Simulation summary

* diamond-cubic Ge (Fd-3m): GGA-PBE elastic Debye temperature θ_D 332.1 K; vs experiment: Debye temperature 374 K (diamond, 300 K)
* CuPt-ordered AsGa2P: GGA-PBE elastic Debye temperature θ_D 365.7 K
* As5Ga3In3Sb (Cm): PET-MAD-S 1.6 (machine-learned potential) elastic Debye temperature θ_D 263.0 K
* Ga2AlAs3 (I-4m2): GFN1-xTB (tight binding) elastic Debye temperature θ_D 288.9 K
* Li2O2Pt (Immm): rev-vdW-DF2 elastic Debye temperature θ_D 372.5 K
* As3Ga2In (Imm2), in the unit cell of InGa2P3: GGA-PBE elastic Debye temperature θ_D 293.2 K
* C5Ge3Si8 (Cm): PET-OMat-S (machine-learned potential) elastic Debye temperature θ_D 653.3 K
* Al2AsP (R3m): PBE+D4 elastic Debye temperature θ_D 455.3 K
* CsFGeI2 (P4/mmm): GGA-PBEsol elastic Debye temperature θ_D 184.6 K
* PdPtTe2 (P-3m1): GGA-PBEsol elastic Debye temperature θ_D 175.4 K
* B2SbAs (P-4m2): GGA-PBEsol elastic Debye temperature θ_D 549.3 K
* HfS4Zr (P2_1/m): GGA-PBEsol elastic Debye temperature θ_D 332.8 K
* C2HfTi (P4/mmm): GGA-PBEsol elastic Debye temperature θ_D 657.2 K
* B2GaN3 (Imm2): PET-OMAD-S (machine-learned potential) elastic Debye temperature θ_D 1129 K
* LaSr (P-6m2): PET-MAD-S 1.6 (machine-learned potential) elastic Debye temperature θ_D 137.8 K
* AsGa4PSb2 (Pm): GGA-PBE elastic Debye temperature θ_D 293.5 K
* N2NbTa (P-6m2): GGA-PBEsol elastic Debye temperature θ_D 648.5 K
* 2H-carborundum, B4-type starting model: LDA elastic Debye temperature θ_D 1153 K; vs experiment: SiC (phase not stated): Debye temperature 1150 K (300 K)
* Al3As2N (I-4m2): GGA-PBE elastic Debye temperature θ_D 451.8 K
* Al4As7GaIn2 (Imm2): PET-OMAD-S (machine-learned potential) elastic Debye temperature θ_D 302.0 K
* CdO2Sr (P4/mmm), in the unit cell of SrFeO2: GGA-PBEsol elastic Debye temperature θ_D 457.8 K
* AlAs4B4N (R3m): GGA-PBEsol elastic Debye temperature θ_D 679.2 K
* Be2Mg2Se3Te (R3m): GGA-PBEsol elastic Debye temperature θ_D 280.9 K
* CdO4SnZn (Pmma): r²SCAN elastic Debye temperature θ_D 405.6 K
* BiF4Rb (R-3m): LDA elastic Debye temperature θ_D 260.4 K
* NiSb2Tl (P-4m2), in the unit cell of TlAlSb2: vdW-DF-cx elastic Debye temperature θ_D 105.8 K
* Ge3Sn3N8 (Cc): SevenNet-0 (machine-learned potential) elastic Debye temperature θ_D 420.9 K
* WC-type tantalum(IV) carbide: GGA-PBE elastic Debye temperature θ_D 461.9 K; vs experiment: TaC (rock salt, Fm-3m): Debye temperature 590 K (powder, calorimetric, specific heat)
* Al2InN6Sc3 (Cm): GGA-PBEsol elastic Debye temperature θ_D 792.3 K
* SnSiO4 (I41md): GGA-PBEsol elastic Debye temperature θ_D 625.5 K
* NaLiHg (P-6m2), on the lattice of NaAuHg: GGA-PBE elastic Debye temperature θ_D 145.2 K
* Ce3O8Zr (C2/m): GGA-PBEsol elastic Debye temperature θ_D 495.9 K